DFT results

TM gives orthorhombic InGaAl3Sb5 (Imm2) a hole mass (harmonic mean over directions) of 0.143 m_e.

DD-RSH-CAM+SOC gives orthorhombic Ta2O5 (Cmmm) (+2.4% isotropic strain within the (100) plane) a calculated band gap of 4.6 eV. Experimentally, Ta2O5 (phase not stated) has a band gap of 4.0 eV (n-type).

DFT-r2SCAN predicts that hexagonal MoN (P63/mmc) (-2.4% isotropic strain within the (11-20) plane) has a density of states within about 0.2 eV of the Fermi level of 0.357 states/eV per atom, an energy relative to the unstrained cell of 29.07 meV/atom and a mean in-plane stress, positive in tension of -19.88 GPa.

PET-MAD-S 1.6 (machine-learned potential) gives tetragonal Ti4HfRu (P4/mmm) a shear modulus (Hill average) of 53.60 GPa, a Young's modulus (Hill average) of 137.1 GPa, an elastic constant C11 of 211.1 GPa, an elastic constant C12 of 41.36 GPa, an elastic constant C13 of 75.85 GPa and an elastic constant C33 of 130.9 GPa.

DFT-r2SCAN predicts that In4GaPAs4 (Imm2) (-1.6% uniaxial strain along [010]) has a volume of 27 Å³ per atom.

mBJ predicts that tetragonal Ba2YAgO4 (P4/mmm) has a calculated smallest direct gap of 3.231 eV.

DFT-PBEsol predicts that MnRhPtSn (F-43m) has a density of states within about 0.2 eV of the Fermi level of 0.735 states/eV per atom, a mean Fermi velocity of 4.332 10⁵ m/s, a spin polarisation near the Fermi level of -29.08 % and a largest spin moment on one atom of 3.859 μB.

r2SCAN+D3(BJ)-ATM gives tetragonal LuTi2Ga4 (I4/mmm) (uniaxially strained by +3.6% along [001]) a density of states within about 0.2 eV of the Fermi level of 0.754 states/eV per atom, an energy relative to the unstrained cell of 9.747 meV/atom and a uniaxial stress, positive in tension of 5.080 GPa.

DFT-HSE06 gives rhombohedral Mg2HgZn2Te5 (R3m) a calculated smallest direct gap of 1.430 eV.

DFT (LDA) predicts that AlN (R3m) has a volume of 10 Å³ per atom. As measured, AlN (P63mc) has a volume of 10.43 Å³/atom (diffraction).

SG4 predicts that tetragonal CaAl2S4 (I422) has a volume of 21 Å³ per atom.

DFT (LDA) predicts that tetragonal MnAgZnIn (P4mm) (-2.25% uniaxial deformation along [110], cell otherwise fixed) has a magnetic moment of 0.8 μB per atom.

DFT-HSE06 predicts that VRh (P4/mmm) (remark: without LO-TO splitting) has a highest zone-center phonon of 270 cm⁻¹.

MACE-MPA-0 (machine-learned potential) predicts that rutile PbO2 (uniaxially strained by +1.5% along [100]) has a volume of 15 Å³ per atom. Experiment gives unstrained PbO2 (P42/mnm) a volume of 13.87 Å³/atom (diffraction).

TM predicts that TaNiSi (F-43m) (+2% biaxial strain in the (001) plane, other dimensions held) has a density of states within about 0.2 eV of the Fermi level of 0.732 states/eV per atom, a mean Fermi velocity of 3.790 10⁵ m/s, an energy relative to the unstrained cell of 15.32 meV/atom and a mean in-plane stress, positive in tension of 8.439 GPa.

DFT-r2SCAN predicts that trigonal In2Ga2As3Sb (P3m1) (-1% isotropic strain within the (0001) plane) has a lattice constant a of 4.186 Å, a lattice constant c of 14.11 Å, a density of 5.549 g/cm³, a mean distance to the nearest neighbour of 2.547 Å, a shortest distance from As to its first shell of neighbours of 2.468 Å and a longest distance from As to its first shell of neighbours of 2.627 Å.

MS-PBEl predicts that WCo2Al3 (P4/mmm) has a calculated band gap of 0.0 eV.

DFT-r2SCAN predicts that monoclinic Cs2BaCaZnSe4 (Cm) (+2% isotropic strain within the (010) plane) has a lattice constant a of 18.17 Å, a lattice constant b of 4.493 Å, a lattice constant c of 8.808 Å, a density of 4.036 g/cm³, a mean distance to the nearest neighbour of 2.920 Å and a shortest distance from Ca to its first shell of neighbours of 2.775 Å.

DFT-HSE06 gives Ti2CuPb (P4/mmm) a bulk modulus of 114 GPa.

DFT-r2SCAN predicts that orthorhombic Al5N2P2As (Imm2) (remark: doubtful) has a hole mass (harmonic mean over directions) of 0.494 m_e.

DFT-PBEsol predicts that orthorhombic MnAlSi (Pnma) has a lowest optical phonon at the zone centre (negative if imaginary) of 166.9 cm⁻¹.

DFT (LDA) gives Ti5MoCN5 (P3m1) (remark: doubtful: it includes the strain energy of another functional's geometry) a formation energy of -1.7 eV per atom.

DFT-PBEsol predicts that cubic Pd2AgZn (Fm-3m) (pressure: 16 GPa) (remark: without LO-TO splitting) has a highest zone-center phonon of 242 cm⁻¹.

DFT-PBEsol predicts that MgZrAuPd (F-43m) has a formation energy of -0.7 eV per atom.